DFT results

- Hf₅C₄N [R3̄m]: MACE-MPA-0 (machine-learned potential) heat of formation -1.2 eV/atom
- 6H-silicon carbide, biaxial ε∥ = -0.8%, (0001) plane: GFN1-xTB (tight binding) average volume per atom 11 Å^3/atom; vs experiment: unstrained SiC (6-layer polytype, P63mc): volume = 10.36 Å³/atom (diffraction)
- AgNdO₂ [I4₁/amd]: MACE-MPA-0 (machine-learned potential) heat of formation -2.2 eV/atom
- HfTaTi₂Si₄ [Pmmm]: DFT-PBE calculated band-gap energy 0.0 eV
- ordered Na₀.₅Li₀.₅MnO₂ [P2]: SevenNet-0+D3(BJ) (machine-learned potential) average volume per atom 10 Å^3/atom
- ordered In₀.₅Ga₀.₅N [P3m1]: DFT-PBE (remark: doubtful: the gap is so narrow that the bands may be crossed or inverted) calculated band-gap energy 0.1 eV; vs experiment: In0.5Ga0.5N (alloy, wurtzite, P63mc): band gap = 1.75 eV (film, 295 K, optical absorption)
- W3TaO8 [P2/m]: DFT-PBE (remark: without LO-TO splitting) highest phonon wavenumber at q = 0 (without LO–TO splitting) 683 cm^-1
- ordered ZnS₀.₂Se₀.₄Te₀.₄ [Imm2], -1.6% strain applied along the [100] axis: Stillinger-Weber (force field) average volume per atom 24 Å^3/atom
- AuAg2Sb2 [Aea2]: DFT-PBEsol average volume per atom 22 Å^3/atom
- ordered Hf₀.₅Ti₀.₅O₂ [R3̄m]: RPBE+U average volume per atom 11 Å^3/atom
- CaAuAs [P63/mmc], +2% biaxial strain in the (10-10) plane: PET-OMat-S (machine-learned potential) strain-induced change in total energy 5.090 meV atom⁻¹, average in-plane stress (σxx + σyy)/2 (tensile > 0) 1.699 GPa
- BeTeO4 [I-4], +1.8% shear strain between [100] and [001]: CHGNet 0.3.0 (machine-learned potential) strain-induced change in total energy -0.014 meV atom⁻¹, shear component of the stress tensor 0.054 GPa